{"formula": "CeRh3", "sg": "Pm-3m", "experiment": "volume = 16.28 Å³/atom (diffraction)", "xc": "revPBE+D3", "volume [Å³/atom]": 15.9}
{"formula": "UB4", "sg": "P4/mbm", "xc": "GGA-PBEsol", "magnetic moment [μB/atom]": 0.00}
{"formula": "Ni3V2O8", "sg": "Cmce", "xc": "LDA", "elastic constant C33 [GPa]": 252, "elastic constant C44 [GPa]": 63.0, "elastic constant C66 [GPa]": 67.8}
{"formula": "La3CuO2S3", "sg": "Pnma", "experiment": "volume = 19.20 Å³/atom (diffraction)", "xc": "PBE0", "volume [Å³/atom]": 19.3}